Simulation summary

We ran DFT-r2SCAN on the (001) face of beryllium diphosphide (BeP₂) (space group C2/c, No. 15) (slab thickness = 7.5 Å) and found that its electron affinity is 3.73 eV.
We ran HISS on the (010) face of CdPb₃SeTe₃ (space group Cm, No. 8) (slab thickness = 6.6 Å) and found that its electron affinity is 4.09 eV.
When the (11-20) surface of Ba2AuN (space group R3m) (6.0 Å film) is calculated with PBEsol+D3(BJ), the electron affinity is 1.37 eV.
When an ultrathin sheet of WSSe (space group Pm, No. 6) (N = 4 layers) is calculated with HSE06+D3(BJ) (remark: doubtful), the electron affinity is 3.83 eV.
When the (110) face of aluminium monoxycarbide (Al₂CO) (space group I4̄2d, No. 122) (slab thickness = 7.8 Å) is calculated with rVV10, the electron affinity is 4.07 eV.
In the lab, ZrSe2 (P-3m1) shows an electron affinity of 5.02 eV ((001) face, photoemission threshold minus known band gap). When the (100) face of zirconium(IV) selenide (ZrSe₂) (space group Pca2₁, No. 29) (slab thickness = 6.7 Å) is calculated with rev-vdW-DF2, the electron affinity is 3.67 eV.
When the (010) face of Zn₂CdMgSe₄ (space group Cm, No. 8) (slab thickness = 8.2 Å) is calculated with DFT-HSE06, the electron affinity is 3.59 eV.
We ran DFT (LDA) on the (112̄0) face of Cu₂BaSe₂ (space group P3̄m1, No. 164) (slab thickness = 10.4 Å) and found that its electron affinity is 3.02 eV.
When the (110) surface of CdHg2Se2Te (space group Cmc21) (13.2 Å film) is calculated with SOGGA, the electron affinity is 4.60 eV.
When the (110) face of ScYN₂ (space group I4₁/amd, No. 141) (slab thickness = 6.6 Å) is calculated with DFT-PBEsol, the electron affinity is 2.10 eV.
When the (112̄0) face of CdYCsBr₆ (space group P312, No. 149) (slab thickness = 7.2 Å) is calculated with DFT-r2SCAN, the electron affinity is 3.09 eV.
When a sheet of ZrSn3Se8 (space group P2/m) (1 layer) is calculated with DFT (LDA), the electron affinity is 6.26 eV.
We ran HSE12 on a neutral vacant Hf site (VHf) (site 2 of 4) in a sheet of Hf₄S₇Se (supercell of 36 atoms) (remark: doubtful) and found that its electron affinity is 6.66 eV.
When the (010) face of Ag₂GeS₃ (space group Cc, No. 9) (slab thickness = 12.1 Å) is calculated with DFT-PBEsol, the electron affinity is 4.79 eV.
We ran DFT-HSE06 on the (001) face of WLa₂N₄ (space group Fddd, No. 70) (slab thickness = 6.6 Å) and found that its electron affinity is 3.30 eV.
We ran DFT (LDA) on a sheet of Hf3TiS2Se6 (space group C2) (1 layer) and found that its electron affinity is 5.56 eV.
When the (010) face of TlNa₄I₅ (space group Immm, No. 71) (slab thickness = 9.9 Å) is calculated with DFT-PBEsol, the electron affinity is 2.30 eV.
We ran DFT-HSE06 on the (112̄0) face of Al₂B₃P₄As (space group R3m, No. 160) (slab thickness = 3.5 Å) and found that its electron affinity is 4.26 eV.
When the (10-10) surface of Pb2Sn4S3Se3 (space group P-3m1) (3.6 Å film) is calculated with DFT (LDA), the electron affinity is 4.15 eV.
We ran DFT-r2SCAN on the (001) face of MgCaS₂ (space group Cmcm, No. 63) (slab thickness = 16.4 Å) and found that its electron affinity is 1.66 eV.
We ran DFT-r2SCAN on the (010) surface of Tl3SeF (space group P21/m) (8.4 Å film) and found that its electron affinity is 2.55 eV.
When an ultrathin sheet of ReMoTaSe₆ (space group Cm, No. 8) (1L nanosheet) is calculated with optB88-vdW, the electron affinity is 4.34 eV.
When the (112̄0) face of AlRbSbH (space group R3m, No. 160) (slab thickness = 13.1 Å) is calculated with DFT-PBEsol, the electron affinity is 2.68 eV.
When the (010) face of SrHN (space group Cmcm, No. 63) (slab thickness = 12.6 Å) is calculated with SCAN, the electron affinity is 1.22 eV.
When the (010) face of Ge₂SeTe (space group Cm, No. 8) (slab thickness = 6.1 Å) is calculated with DFT-PBEsol, the electron affinity is 4.31 eV.
When a neutral vacant Te site (VTe) (site 6 of 6) in a sheet of Ga₂InTe₃ (supercell of 36 atoms) is calculated with HSE03, the electron affinity is 4.05 eV.
We ran HISS+SOC on an ultrathin sheet of ZrHfS₄ (space group C2/c, No. 15) (1L nanosheet) and found that its electron affinity is 5.03 eV.
When the (100) face of WSi₂C₃ (space group I4̄m2, No. 119) (slab thickness = 6.2 Å) is calculated with DFT-r2SCAN, the electron affinity is 5.09 eV.
When the (100) face of TaMg₂N₃ (space group Cmc2₁, No. 36) (slab thickness = 10.1 Å) is calculated with DFT-r2SCAN, the electron affinity is 1.70 eV.
When Rh at the Co position (RhCo) in a sheet of CoAuF₆ (1 out of 4) is calculated with DFT-HSE06, the electron affinity is 6.94 eV.
We ran DFT-r2SCAN on In at the Mn position (InMn) in a sheet of HMnCl₃ (1 out of 6) (remark: not the ground state; doubtful) and found that its electron affinity is 4.96 eV.
When an ultrathin sheet of Re₂STe₃ (space group P1̄, No. 2) (1L nanosheet) is calculated with mTASK, the electron affinity is 3.44 eV.